Simulation summary

## CuBeGaSe3 (space group Cm)
r2SCAN meta-GGA results
bulk modulus K: 72 GPa

## trigonal Fe2Co3Al intermetallic (space group P-3m1, no. 164)
r2SCAN meta-GGA results
bulk modulus K: 207 GPa

## wurtzite LiCl
r2SCAN meta-GGA results
bulk modulus K: 26 GPa
expt.: LiCl (NaCl structure, Fm-3m): bulk modulus = 29.68 GPa (ultrasonic)

## monoclinic lithium tantalum nitride Li2Ta3N5 (space group C2/m, no. 12)
r2SCAN meta-GGA results
bulk modulus K: 250 GPa

## cubic HgSO4 (space group F-43m, no. 216)
HSE06 hybrid DFT results
calculated energy gap: 3.63 eV
expt.: HgSO4 (Pmn21): band gap = 4.13 eV (298 K, UV-Vis-NIR transmittance)

## tetragonal Hf2Zn intermetallic (space group I4/mmm, no. 139), (100)-oriented surface
r2SCAN meta-GGA results
γ_surf: 2.12 J/m2

## tetragonal Pd15Cu4Cd intermetallic (space group P4/mmm, no. 123)
r2SCANh results
formation enthalpy: -0.12 eV atom⁻¹

## melilite-type Sr2MgSi2O7
r2SCAN meta-GGA results
V/N: 13.8 Å3/atom
expt.: volume = 13.81 Å³/atom (293 K, diffraction)

## cubic manganese carbide Mn23C6 (space group Fm-3m, no. 225)
r2SCAN meta-GGA results
bulk modulus K: 156 GPa

## trigonal Hf4NbSn3 intermetallic (space group P-31m, no. 162)
r2SCAN meta-GGA results
magnetization M: 0.00 μB/atom

## rhombohedral Y2Fe3Al intermetallic (space group R-3m, no. 166)
r2SCAN meta-GGA results
shear modulus μ: 55.8 GPa
elastic modulus (E): 137 GPa

## monoclinic copper magnesium indium selenide CuMg2InSe4 (space group Cm, no. 8)
HSE06 hybrid DFT results
calculated smallest valence-to-conduction band separation at the same k-point: 1.00 eV
calculated energy gap including spin-orbit interaction: 0.98 eV